Computed values

According to r2SCAN, for the best-conducting or the mean polarisation, orthorhombic AuBrCs3 [#40] has a lowest plasmon energy for the most conductive or the average polarisation of 1.25 eV.
According to r2SCAN+U, monoclinic ordered Na0.5Li0.5CuO2 [#10] has a volumetric mass density of 4.44 g/cm^3 and an energy relative to competing phases of 26 meV/atom.
According to r²SCAN, orthorhombic CaIrO3 (calcium iridate) [#62] has an optical transmission window width above the lowest-energy plasmon of 0.00 eV, a bandwidth of hyperbolic dispersion of 0.00 eV, a chroma C* of 10, a color coordinate L* of 62, a red–green coordinate a* of -6 and a colour coordinate b* of -7.
At the PBEsol level, Zr3B4N [R-3m] shows a formation enthalpy of -1.26 eV atom⁻¹.
At the r²SCAN level, the (0001) surface of Na2SrS2 [P-3m1] shows an ionization potential of 3.72 eV.
According to r²SCAN, trigonal WO3 (tungstic oxide) [#157] has an average volume per atom of 15.1 A^3/atom. As measured, WO3 (P21/c) has a volume of 13.24 Å³/atom (diffraction).
At the r2SCAN+rVV10 level, Li2CaYPd2SnSb [P-4m2] shows an average volume per atom of 18.9 A^3/atom.
At the r2SCAN+rVV10 level, NaSc3S4 [R-3m] shows a volumetric mass density of 3.19 g/cm^3, an energy relative to competing phases of 7 meV/atom, a cohesive energy of the solid of 5.35 eV atom⁻¹ and a density of states at the Fermi energy of 0.40 per eV per atom.
According to r²SCAN, triclinic B4BaHfLa2O12 [#2] has an average volume per atom of 13.1 A^3/atom.
At the r2SCAN+U+rVV10 level, orthorhombic Cl6Mg2Ti [#58] shows a formation enthalpy of -2.05 eV atom⁻¹.
At the r2SCAN+U level, LiCu3Ti2O6 [P63/mcm] shows an average volume per atom of 11.1 A^3/atom.
According to r2SCAN+rVV10, arsenopyrite-type AsFeSe has an average volume per atom of 15.5 A^3/atom.
According to r²SCAN, hexagonal COs3Tc2 [#187] has a net magnetic moment μ of 0.00 Bohr magnetons per atom.
At the r2SCANh level, tetragonal As2Be2Zn [#113] shows a net magnetic moment μ of 0.00 Bohr magnetons per atom.
According to PBEsol, cubic NiGe2 (nickel digermanide) [#225] has a formation enthalpy of -0.23 eV atom⁻¹.
According to Boltzmann equation in PET-MAD, on a structure that the potential relaxed and DFT didn't, rhombohedral KO2Ti [#166] (temperature: 300) has an isotropic average of the lattice thermal conductivity κl at 300 K from MLP-based BTE calculations of 7.01 W/mK, a BTE-calculated κ_latt in the direction of easiest heat flow at 300 K (ML interatomic potential) of 7.08 W/mK, a lattice thermal conductivity along the least conductive direction at 300 K (BTE, machine-learned potential) of 6.87 W/mK, a highest-to-lowest directional ratio of lattice thermal conductivity κl at 300 K obtained by solving the BTE with a machine learning potential (MLP) of 1.03, an average isotopically pure lattice thermal conductivity at 300 K (BTE, machine-learning potential) of 7.06 W/mK and an average phonon linewidth as a percentage of frequency at 300 K from a BTE calculation with a machine learning potential (MLP) of 4.75 %.
At the a photodiode's simulation (drift-diffusion, with HSE06's gap and AMSET on r2SCAN+U's bands) level, hexagonal AuCoO2 [#194] (wavelength: 530, thickness: 600, diameter: 10, bias: 0.5, gap: HSE06, bands: semilocal) shows a photodiode cut-off frequency of 36.23 GHz, a QE (λ = 530 nm) of 100 %, a bandwidth-efficiency product of 36.23 GHz and a photodiode saturation current density of 3167.7 A/cm².
At the PBEsol, with the gap widened to HSE06's level, trigonal ordered Ga0.75Al0.25Te0.25Se0.75 [#156] (carriers: holes) shows an ε∞ (scissor-corrected to the HSE06 gap) of 6.9 and a static permittivity εs (HSE06-corrected band gap) of 8.8.
At the r2SCAN+rVV10 level, wurtzite boron monophosphide shows a volumetric mass density of 2.98 g/cm^3 and a cohesive energy of the solid of 5.41 eV atom⁻¹. Experiment gives BP (F-43m) a cohesive energy of 984 kJ/mol (heats of formation). Experiment gives BP (cubic, F-43m) a density of 2.97 g/cm³ (theoretical density).
According to r2SCAN+U+rVV10, monoclinic ordered Cs0.5K0.5FeSiO4 [#4] has a bulk modulus K of 34 GPa.
According to r²SCAN, the (105) surface of Sr6CaBi2F10 [I4/mmm] has a work function Φ of 2.53 eV.
At the r²SCAN level, cubic NbO3Ra [#221] shows a shear modulus of elasticity of 101 GPa and a modulus of elasticity in tension of 256 GPa.
According to Boltzmann equation in r2SCAN, Gd2Ge2O7 [Fd-3m] (temperature: 300) has a mean relative phonon linewidth at 300 K (BTE, r2SCAN) of 2.29 % and a wave-like tunneling fraction of the lattice thermal conductivity at 300 K from the Boltzmann transport equation with r2SCAN of 9.11 %.
According to r²SCAN, tetragonal HoNi2Si2 [#139] has an electrical resistivity due to phonon scattering at 300 K in the direction of highest conductivity, calculated with r²SCAN of 12.06 μΩ-cm, a ρ_max/ρ_min over crystal directions in r2SCAN of 1.78, a phonon-limited resistivity at 77 K from the Ziman formula (r2SCAN) of 2.41 μΩ-cm, a temperature coefficient of resistivity (TCR) due to electron-phonon scattering at 300 K of 0.379 % per K, a τ_Drude (300 K, r2SCAN) of 10.8 fs and a r2SCAN plasma frequency of 5.15 eV.